Simulation summary

DFT (PBEsol) run on wurtzite HgTe in P63mc (remark: without LO-TO splitting) finished: maximum zone-center phonon frequency (no LO-TO splitting) = 136 cm-1 [measured: HgTe (zinc blende, F-43m): highest zone-centre phonon = 116 cm⁻¹ (film, 1.5 K, resonant Raman scattering)]
MS-B86bl run on MgMnSTe in P4/mmm (remark: not the ground state) finished: electronic density of states near the Fermi level (within about 0.2 eV) = 0.095 states/eV per atom, spin polarization near the Fermi level = 11.11 %, maximum local spin moment = 4.415 Bohr magnetons